Calculated properties

[DFT-LDA] InBPAs (R3m): G_VRH = 49.00 GPa, isotropic Young's modulus in the Voigt–Reuss–Hill (VRH) scheme = 123.7 GPa, C11 = 137.4 GPa, C12 = 49.05 GPa, C13 = 49.65 GPa, C33 = 227.2 GPa
[DFT (PBE)] BaSrHfSnO6 (Pmmm), +0.8% uniaxial strain along [010]: energy relative to the unstrained structure = 0.632 meV per atom, uniaxial stress (tension positive) = 1.778 GPa
[PBE+U] BaFe2Ga2O7 (C2/c): cell volume per atom = 15.9 Å³ per atom
[DFT (PBEsol)] LaFeSi (P4/nmm), pressure: 10 GPa: cell volume per atom = 17.1 Å³ per atom
[DFT (PBE)] L12 PdCu3: lattice constant a = 3.722 Å, volumetric mass density = 9.565 g/cc, average nearest-neighbor distance = 2.632 Å; vs experiment: a = 3.722 Å (L1_2)
[LDA+SOC] YPt2InP (P4/nmm), pressure: 10 GPa: computed energy band gap = 0.00 eV
[GFN1-xTB (tight binding)] GaAlAs2 (C222), +1.5% biaxial strain in the (010) plane: energy relative to the unstrained structure = 2.510 meV per atom, average in-plane stress (tensile positive) = 1.146 GPa
[r2SCAN0] Sc2InBN4 (Cmmm) (remark: doubtful: the step to a band edge, which was taken from another method's bands, may not hold here): computed energy band gap = 1.46 eV
[MACE-MPA-0 (machine-learned potential)] cinnabar-type CdTe (P3121): cell volume per atom = 32.2 Å³ per atom; vs experiment: CdTe (F-43m): volume 34.01 Å³/atom (diffraction)
[r2SCAN meta-GGA] AgMnSnO4 (Pmc21): net magnetic moment μ = 0.00 μB/atom
[r2SCAN meta-GGA] NaCaFeF6 (P-31c): highest spin moment of any atom = 4.290 Bohr magnetons
[DFT (PBE)] Zn2InSc3O8 (R-3m) (remark: doubtful): hole effective mass (harmonic mean over directions) = 1.648 m₀
[PET-OMat-S+D3(BJ) (machine-learned potential)] B6N5P (P-6m2): softest optical mode frequency at q = 0 (negative if unstable) = -580.5 cm^-1
[PET-OMAD-S+D3(BJ) (machine-learned potential)] cubic double perovskite strontium zinc tungstate, pressure: 2 GPa: cell volume per atom = 12.0 Å³ per atom; vs experiment: Sr2ZnWO6 (Fm-3m) at ambient pressure: volume 12.59 Å³/atom (diffraction)
[DFT (PBE)] corundum-type gallium oxide, ε_[0001] = -1.2%, uniaxial: lattice constant a = 5.080 Å, unit-cell edge length c = 13.48 Å, volumetric mass density = 6.201 g/cc, average nearest-neighbor distance = 1.952 Å, smallest first-neighbour distance of gallium = 1.952 Å, d_max from Ga to its first coordination shell = 2.104 Å; vs experiment: unstrained Ga2O3 (α (corundum type), R-3c): a = 4.979, c = 13.429 Å (297 K, X-ray diffraction); unstrained Ga2O3 (α, R-3c): density 6.44 g/cm³ (X-ray density)
[DFT (PBE)] NaLiSO (P3m1), pressure: 5 GPa: lattice constant a = 3.869 Å, unit-cell edge length c = 9.197 Å, volumetric mass density = 2.173 g/cc, average nearest-neighbor distance = 1.973 Å, smallest first-neighbour distance of sodium = 2.259 Å, d_max from Na to its first coordination shell = 2.761 Å